{"formula": "BaPd2Au4", "sg": "I4/mmm", "xc": "DFT-r2SCAN", "cell volume per atom [A^3/atom]": 20}
{"formula": "InB3N4", "sg": "P-43m", "case": "-1% biaxial strain in the (111) plane", "xc": "SCAN", "cell volume per atom [A^3/atom]": 8}
{"formula": "Zr2N2Se", "sg": "P-3m1", "xc": "PET-OMat-S (machine-learned potential)", "cell volume per atom [A^3/atom]": 15}
{"formula": "ordered Au2AgZn0.5Cd0.5", "sg": "I4/mmm", "xc": "DFT-r2SCAN", "cell volume per atom [A^3/atom]": 17}
{"formula": "stannite Zn2CuInS4", "sg": "I-42m", "xc": "PET-OMat-S (machine-learned potential)", "cell volume per atom [A^3/atom]": 21}
{"formula": "La3C", "sg": "R-3m", "xc": "MACE-MPA-0 (machine-learned potential)", "cell volume per atom [A^3/atom]": 30}
{"formula": "ordered NaBeAs0.25P0.75", "sg": "I4mm", "case": "at 9 GPa", "xc": "SevenNet-l3i5+D3(BJ) (machine-learned potential)", "cell volume per atom [A^3/atom]": 14}
{"formula": "GeSi6C", "sg": "R3m", "xc": "DFT-PBEsol", "cell volume per atom [A^3/atom]": 18}
{"formula": "BaMgAl3", "sg": "F222", "xc": "vdW-DF3-opt2", "cell volume per atom [A^3/atom]": 25}
{"formula": "GaAl3N2P2", "sg": "P3m1", "xc": "HISS+SOC", "cell volume per atom [A^3/atom]": 15}
{"formula": "Ag2HSeI", "sg": "P21/m", "xc": "DFT-PBEsol", "cell volume per atom [A^3/atom]": 23}
{"formula": "BaBi2S2O4", "sg": "C2", "xc": "PBEsol+D3(BJ)", "cell volume per atom [A^3/atom]": 20}
{"formula": "CuCdAlTe3", "sg": "Cm", "xc": "DFT-PBEsol", "cell volume per atom [A^3/atom]": 29}
{"formula": "Rb3NbO4", "sg": "I4/mmm", "xc": "DFT-HSE06", "cell volume per atom [A^3/atom]": 18}
{"formula": "NbWCN", "sg": "I41md", "xc": "DFT-PBEsol", "cell volume per atom [A^3/atom]": 10}
{"formula": "ordered CdS0.2Te0.8", "sg": "R3m", "case": "-0.8% uniaxial strain along [1-100]", "xc": "DFT-HSE06", "cell volume per atom [A^3/atom]": 33}
{"formula": "ordered In0.25Al0.75As0.5Sb0.25P0.25", "sg": "Pm", "xc": "DFT-r2SCAN", "cell volume per atom [A^3/atom]": 25}
{"formula": "In2ScAlO6", "sg": "R-3", "xc": "DFT-PBEsol", "cell volume per atom [A^3/atom]": 11}
{"formula": "RhCu", "sg": "P4/nmm", "xc": "TM", "cell volume per atom [A^3/atom]": 13}
{"formula": "AgSbSn", "sg": "Pmc21", "xc": "PET-OMat-S (machine-learned potential)", "cell volume per atom [A^3/atom]": 25}
{"formula": "MgNbNi2", "sg": "P4/mmm", "xc": "DFT-r2SCAN", "cell volume per atom [A^3/atom]": 14}
{"formula": "HfNbCAl", "sg": "P63mc", "xc": "DFT-r2SCAN", "cell volume per atom [A^3/atom]": 15}
{"formula": "ordered CuAl0.5Ga0.5Se2", "sg": "I-4", "xc": "PET-OMat-S (machine-learned potential)", "cell volume per atom [A^3/atom]": 22}
{"formula": "Cs4ZnSb2", "sg": "R-3m", "xc": "DFT-r2SCAN", "cell volume per atom [A^3/atom]": 53}
{"formula": "L10 MnPd", "case": "+2% uniaxial strain along [001]", "experimental value": "unstrained MnPd (P4/mmm): volume 14.84 Å³/atom (diffraction)", "xc": "DFT-r2SCAN", "cell volume per atom [A^3/atom]": 15}
{"formula": "Sr3PbS4", "sg": "P4/mmm", "xc": "DFT-r2SCAN", "cell volume per atom [A^3/atom]": 27}
{"formula": "TiAlN2", "sg": "I41/amd", "xc": "DFT (LDA)", "cell volume per atom [A^3/atom]": 9}
{"formula": "PtPd3", "sg": "R-3m", "xc": "PET-OMat-S (machine-learned potential)", "cell volume per atom [A^3/atom]": 15}
{"formula": "ZrTaNb2N4", "sg": "Pmm2", "xc": "DFT-r2SCAN", "cell volume per atom [A^3/atom]": 11}
{"formula": "cubic cadmium difluoride", "experimental value": "volume 13.03 Å³/atom (diffraction)", "xc": "vdW-DF-cx", "cell volume per atom [A^3/atom]": 13}
{"formula": "CsRbHCl", "sg": "R3m", "case": "-0.8% biaxial strain in the (0001) plane", "xc": "LC-ωPBE", "cell volume per atom [A^3/atom]": 35}
{"formula": "VW", "sg": "Cmmm", "xc": "PET-OMAD-S (machine-learned potential)", "cell volume per atom [A^3/atom]": 14}